Calculated properties

compound	symmetry	experimental value	theory	V/N [Å³ per atom]
CaLa₂Ga₄As₄O₂	P-3m1, #164	-	DFT-HSE06	21.8
Zr₈Re	C2/m, #12	-	DFT-r2SCAN	22.3
ZnSiF₆	R-3, #148	-	DFT-r2SCAN	11.0
BaAuSbTe₃	P2₁/c, #14	-	DFT-r2SCAN	33.3
Co₄Mn₁₉S₁₄	P-4m2, #115	-	DFT-r2SCAN	18.9
LuTe2	P-3m1	-	rev-vdW-DF2	32.2
SrOs₂RhIrB₄	P2, #3	-	DFT-r2SCAN	12.9
Rb3MgTiBr9	P63	-	DFT-r2SCAN	32.6
K₂TlSbTe₃	P2₁3, #198	-	DFT-PBEsol	36.0
K₂Ba₅Sb₃As	Cmcm, #63	-	DFT-r2SCAN	42.6
VWSi4N8	Pmma	-	DFT-r2SCAN	10.3
ReCuAl₂	I-4m2, #119	-	DFT-r2SCAN	13.5
SrLa₃Te₄	Pm-3m, #221	-	DFT-r2SCAN	34.8
InS	P-3m1	InS (Pnnm): volume 23.29 Å³/atom (diffraction)	HSE06+D3	25.3
AlSn2Ge2TaO12	Cmm2	-	DFT-r2SCAN	10.5
ZnGa₂GeN₄	Pmc2₁, #26	-	DFT-r2SCAN	11.4
MgAl2SiO6	R3	-	DFT-HSE06	8.5
LuScAl₂O₆	Pmc2₁, #26	-	r2SCANh	9.6
4H-SnS₂	-	-	r2SCAN+rVV10	23.1
tetragonal DyNbO₄	-	-	DFT-r2SCAN	12.3
NaVWO6	Cc	-	DFT-r2SCAN	14.6
ZnBe₂O₃	Cmc2₁, #36	-	DFT-r2SCAN	8.2
Ti₈O₁₃	R-3, #148	-	r2SCAN+U	12.1
Sr₂LaO₃	I4/mmm, #139	-	r2SCAN+rVV10	16.9